formula & symmetry & case & experiment & theory & remark & result \\
\hline
TiNbCu4 & F-43m & (001) biaxial strain, ε∥ = +3%, ε⊥ = 0 & - & GGA-PBE & - & computed band gap 0.00 eV \\
TiMnB & Fmmm & - & - & GGA-PBEsol & - & ΔHf -0.50 eV atom⁻¹ \\
ordered Sn0.75Si0.25O2 & Pmm2 & - & - & GGA-PBEsol & - & electron effective mass 0.22 mₑ \\
CdCoCl4 & C2/m & ε_biax = -1.2% in the (100) plane & - & rev-vdW-DF2 & - & largest Co–ligand distance in the first coordination shell 2.447 Å; out-of-plane strain normal to (100) 1.008 % \\
ordered PbSe0.5Te0.5 & R-3m & - & PbSe0.5Te0.5 (alloy, Fm-3m): band gap 0.3 eV (300 K, optical gap) & LAK & - & computed minimum direct band gap 1.182 eV \\
TiVO4 & Cmmm & -2.4% biaxial strain in the (100) plane & - & GGA-PBEsol & - & a-axis length 6.498 Å; cell parameter along the b axis 6.346 Å; c lattice constant 2.808 Å; crystallographic density Dx 4.670 g/cc; nearest-neighbor distance averaged over all atoms 1.896 Å; shortest bond length from V to its first coordination sphere 1.872 Å \\
ordered Hf0.25Ti0.75Si0.5Ge0.5 & Pm & under uniaxial strain of -2% in the [100] direction & - & GGA-PBEsol & - & D(E) averaged from about 0.2 eV below to about 0.2 eV above EF 0.278 states/eV per atom; elastic strain energy 5.268 meV per atom; applied uniaxial stress (σ > 0 for tension) -5.132 GPa \\
Ti4Co5Pt & P4/mmm & ε_biax = +2% in the (001) plane & - & GGA-PBE & doubtful & elastic strain energy 9.384 meV per atom \\